DFT results

r2SCAN+D3(BJ)-ATM+SOC predicts that La₂HfZrGe₂ (No. 71) has a volume per atom of 24.9 Å³ per atom.
DFT-HSE06 predicts that Mg₄Pt₂InAl (No. 187) has a volume per atom of 18.7 Å³ per atom.
DFT-PBEsol predicts that MgCd₂S₂Se (No. 119) has a volume per atom of 25.1 Å³ per atom.
DFT-r2SCAN predicts that Zr₆NiGa₂ (No. 189) has a volume per atom of 20.0 Å³ per atom.
Measurements on Sr3Ti2O7 (I4/mmm) find a volume of 12.92 Å³/atom (diffraction). DFT-r2SCAN predicts that Ruddlesden–Popper Sr₃Ti₂O₇ (No. 139) has a volume per atom of 12.9 Å³ per atom.
DFT-r2SCAN gives Mg₂Zn₂S₃Te (No. 38) (-2.4% [010] uniaxial strain) a volume per atom of 23.2 Å³ per atom.
PET-OMat-S (machine-learned potential) predicts that K₃P (potassium phosphide) (No. 194) ((0001) biaxial strain, ε = +3.6%) has a volume per atom of 38.5 Å³ per atom.
MACE-MPA-0 (machine-learned potential) predicts that Al3InNP2As (Pm) has a volume per atom of 19.3 Å³ per atom.
mBEEF gives Ti₃MoAl₂ (No. 123) a volume per atom of 15.9 Å³ per atom.
r2SCAN+SOC predicts that CaSn2S3 (P-3m1) has a volume per atom of 24.4 Å³ per atom.
N12 gives SnGe₃STe₃ (No. 6) a volume per atom of 27.1 Å³ per atom.
DFT-PBEsol predicts that MgYScHfO6 (R3) has a volume per atom of 12.0 Å³ per atom.
DFT-PBEsol gives In₈SnPb (No. 12) ((010) biaxial strain, ε = -2.4%) a volume per atom of 26.0 Å³ per atom.
rSCAN predicts that TiVW2 (F-43m) has a volume per atom of 15.3 Å³ per atom.
DFT-HSE06 gives Rb2LiYF6 (Fm-3m) a volume per atom of 15.9 Å³ per atom.
In experiments on Cr (Im-3m), the volume is 11.99 Å³/atom (diffraction). r2SCAN+rVV10 gives Cr (chromium metal) (No. 223) a volume per atom of 11.4 Å³ per atom.
DFT-PBEsol gives ordered InP₀.₅As₀.₅ (No. 160) ((0001) biaxial strain, ε = +1%) a volume per atom of 27.1 Å³ per atom.
In the lab, BaSnO3 (Pm-3m) shows a volume of 13.87 Å³/atom (diffraction). DFT-PBEsol predicts that cubic barium tin oxide has a volume per atom of 14.0 Å³ per atom.
PET-MAD-S 1.6 (machine-learned potential) gives BaTiP₂ (No. 12) a volume per atom of 22.9 Å³ per atom.
PET-MAD-S 1.6 (machine-learned potential) gives CdZn₄SeTe₄ (No. 160) ((101̄0) biaxial strain, ε = -2.4%) a volume per atom of 27.8 Å³ per atom.
PET-OMat-S (machine-learned potential) gives Pb₅C₄Ge (No. 119) a volume per atom of 21.7 Å³ per atom.
DFT-r2SCAN predicts that Rh₃MgIn₂ (No. 164) has a volume per atom of 15.9 Å³ per atom.
r2SCAN+D3(BJ)-ATM predicts that Hg₃ZnSeS₂Te (No. 8) has a volume per atom of 27.0 Å³ per atom.
DFT-HSE06 gives HfZrIn (No. 129) a volume per atom of 23.2 Å³ per atom.